PET-OMat-S (machine-learned potential) gives a neutral vacant Ni site (site 1 of 2) in tetragonal CoNi2Cu [I-4m2, no. 119] (36-atom cell, from the pure elements) a defect formation energy of 1.4 eV.
r²SCAN+rVV10 predicts that the (100) surface of CaNiRuGe2 [I-4m2] (8.0 Å film) has a work function Φ of 4.2 eV.
PBEsol+DMFT predicts that tetragonal RbCo2Se2 [I4/mmm, no. 139] has a maximum long-time d-shell magnetic moment in the paramagnetic phase of 0.655 μB, a maximum equal-time d-shell moment of 1.581 μB and a QP mass enhancement of 1.888.
DFT-r2SCAN predicts that a neutral Y antisite on the Al site in hexagonal YCu3Al2 [P6/mmm, no. 191] (54-atom cell) has a mean density of states in a window of roughly ±0.4 eV centred on E_F of 0.400 states/eV per atom.
MACE-MPA-0 (machine-learned potential) gives a neutral vacant Sr site in rhombohedral SrPdZnGa [R3m, no. 160] (32-atom cell, from the pure elements) a defect formation energy of 2.2 eV.
DFT-PBEsol predicts that a neutral Ir antisite on the Ni site in cubic YScIrNi [F-43m, no. 216] (32-atom cell, from the pure elements) has a defect formation energy of -0.7 eV.
DFT-r2SCAN predicts that hexagonal Nb2IrCo3 [P63/mmc, no. 194] has a heat of formation of -0.2 eV/atom.
DFT-HSE06 gives the (110) surface of Zr4NbZn5 [P4/mmm] (9.5 Å film) (remark: doubtful: it includes the strain energy of another functional's geometry) a surface energy of 1.8 J/m^2.
DFT-PBEsol gives a film, in (11-20) orientation, of In4P3Sb (about 11 Å thick ({110} on the underlying cubic axes), with Bi for the outermost Sb) an ionization energy of 4.8 eV.
HLE17 predicts that monoclinic MnIrCl6 [C2, no. 5] has a net magnetization of 0.5 μB per atom.
DFT-PBEsol gives V substituting for Pd (11-fold site) in Pd2Ge [P31m] (1 in 18) a ΔE_sub of 1.3 eV.
DFT-PBEsol gives a neutral native N interstitial in orthorhombic Sr3VN3 [Cmcm, no. 63] (28-atom cell, from the pure elements) a defect formation energy of -0.6 eV.
DFT-PBEsol predicts that a neutral vacant Mg site in monoclinic MgY2HfO6 [P21/c, no. 14] (40-atom cell) has a net spin magnetization integrated over the cell of 1.967 μB and a largest local magnetic moment (spin contribution) of 0.237 μB.
r²SCAN+rVV10 predicts that La on the Zr site in cubic zirconium vanadate [Pa-3, no. 205] (1 in 4) has a net spin magnetization integrated over the cell of 1 μB and a largest local magnetic moment (spin contribution) of 0.054 μB.
DFT-PBEsol predicts that Si on the As site in orthorhombic CuZnAs [Cmc21, no. 36] (1 in 8) has a ΔE_sub of 0.1 eV.
DD-RSH-CAM gives Te substituting for Ni in NiO [R-3m] (1 in 14) a calculated largest gap near E_F of 1.996 eV, a net spin magnetization integrated over the cell of 2 μB and a largest local magnetic moment (spin contribution) of 1.806 μB. As measured, undoped NiO (R-3m) has a band gap of 4.0 eV (powder, O K-edge x-ray emission and absorption).